Calculated properties

Formula & Space group & Case & Theory & Remark & Result & measured \\
\hline
C14H16Cl2N2O6 & #2 & 8 GPa & rVV10 & - & calculated min. direct gap 1.250 eV & - \\
InGa2Sb3 (indium gallium antimonide) & #44 & - & PET-OMat-S (machine-learned potential) & without LO-TO splitting & highest Γ-point phonon frequency 201 1/cm & - \\
Al4BP5 & #160 & - & HSE12 & - & calculated VBM–CBM gap 2.17 eV & - \\
Ba2CaCu2Tl2O8 & #139 & 16 GPa & PBEsol & - & average volume per atom 12.8 A^3/atom & Ba2CaCu2Tl2O8 (I4/mmm) at ambient pressure: volume = 14.52 Å³/atom (diffraction) \\